First-principles data

compound; symmetry; case; method; remark; result; experiment
ordered Ca2NCl0.5I0.5; P-6m2; at 4 GPa; TPSSh; -; calculated smallest direct gap 3.200 eV; -
Rb4HFBr2; P2/m; -; HSE06 hybrid DFT; doubtful; electron effective mass 0.98 m0; -
Sn5C3; R3m; -; DFT (PBEsol); -; atomic volume 20.0 Å^3/atom; -
ordered Sc0.4In0.2Al0.4N; R3m; -; SevenNet-0+D3(BJ) (machine-learned potential); -; E_form -1.28 eV atom⁻¹; -
In2WO6; P-31m; -; HSE12+SOC; -; "isotropic shear modulus μ (Hill approximation) 109.7 GPa; Young's modulus (Voigt–Reuss–Hill average) 283.1 GPa; stiffness matrix element C11 369.7 GPa; stiffness matrix element C12 165.8 GPa; stiffness matrix element C13 162.8 GPa; stiffness matrix element C33 314.7 GPa"; -
NiAgIn4; P4/mmm; at 1.5 GPa; r2SCAN meta-GGA; -; atomic volume 21.2 Å^3/atom; -
tetragonal PtS; -; -; optB88-vdW; -; atomic volume 19.1 Å^3/atom; volume 18.36 Å³/atom (diffraction)
B3 AlP; -; -; BLYP; -; calculated band-gap energy 1.94 eV; band gap 2.45 eV (300 K, indirect absorption edge)
SrLa2S2F4; I4/mmm; +1% biaxial strain in the (001) plane, other dimensions held; GW (G0W0@HSE06); -; calculated smallest direct gap 3.706 eV; -
ordered Mg0.625Cd0.125Zn0.25O; P4/mmm; -; MACE-MPA-0 (machine-learned potential); -; bulk modulus K 146 GPa; -
ordered In0.5Al0.5P0.5As0.5; Pmm2; -1.5% uniaxial strain along [001]; DFT (PBEsol); without LO-TO splitting; ω_max(Γ) 404 cm^-1; -
Zn6Se2Te3S; C2; -; rev-vdW-DF2; -; average DOS within approximately ±0.4 eV of the Fermi level 0.310 states/eV per atom; -
Mg2ZnS3; P63/mcm; -; HSE06 hybrid DFT; -; calculated band-gap energy 3.30 eV; -
VMoP2; Imm2; -; r2SCAN+D3(BJ)-ATM; -; atomic volume 13.7 Å^3/atom; -
Fe2Co3Sn; P-3m1; -; TM; -; net spin moment 1.75 μB per atom; -
Be2Hg5Te7; R3m; -; DFT (PBEsol); -; atomic volume 30.9 Å^3/atom; -